Calculated properties

Formula & Symmetry & Method & Remark & Average volume per atom [Å³ per atom] & measured \\
\hline
monoclinic FeCo4Ir7 & P2/m, no. 10 & r2SCAN & - & 13 & - \\
orthorhombic ordered Sr0.5Ca0.5Ir2In2 & Cmmm, no. 65 & PBEsol & - & 22 & - \\
orthorhombic NbPtGe & Pnma, no. 62 & HSEsol & - & 16 & - \\
orthorhombic HfSc2Pt2Ag3 & Amm2, no. 38 & HSE06 & - & 19 & - \\
Fe6AlGaB & P-6 & r2SCAN & - & 12 & - \\
hexagonal Y3Ni2AuIn3 & P-62m, no. 189 & PBEsol & - & 20 & - \\
tetragonal LaNi2BiAs & P4/nmm, no. 129 & PBEsol & - & 19 & - \\
orthorhombic LuFeO3 & Pnma & HSE06 & - & 11 & volume = 10.94 Å³/atom (diffraction) \\
MnPtRhPd6 & Cm & PBEsol & not the ground state & 14 & - \\
trigonal KGeO6I & P312, no. 149 & r2SCAN+rVV10 & - & 14 & - \\
Sn2BO3Cl & P321 & r2SCAN & - & 18 & - \\
monoclinic Ti3Si5Ge & C2, no. 5 & HSE06 & - & 14 & - \\
triclinic ordered Mg1.5Zn0.5GaPN4 & P1, no. 1 & PET-OMAD-S+D3(BJ) (machine-learned potential) & - & 11 & - \\
monoclinic Ni7PtAl4 & Pm, no. 6 & PET-OMat-S (machine-learned potential) & - & 12 & - \\
orthorhombic Cu2GeSe2Te & Imm2, no. 44 & PBEsol & - & 23 & - \\
PbCdSn2TeSe3 & Pmmm & MS-PBEl & - & 28 & - \\
monoclinic HfZr2S3Se3 & Cm, no. 8 & rev-vdW-DF2 & - & 24 & - \\
BeO & P42/mnm & HSE06 & - & 7 & volume = 6.97 Å³/atom (diffraction) \\
monoclinic ordered PdGeSe0.5S0.5 & P2_1, no. 4 & PET-OMat-S (machine-learned potential) & - & 18 & - \\
trigonal Zr3N & P-31c, no. 163 & PBEsol & - & 18 & - \\
triclinic Zr4Os & P-1, no. 2 & HSE06 & - & 21 & - \\
monoclinic ordered In0.5Al0.5Se & C2/m, no. 12 & PBEsol & - & 28 & - \\
Ca4PdIn & C2/c & PBEsol & - & 29 & - \\
monoclinic IrRuRh3Pt2 & Cm, no. 8 & LDA & - & 14 & - \\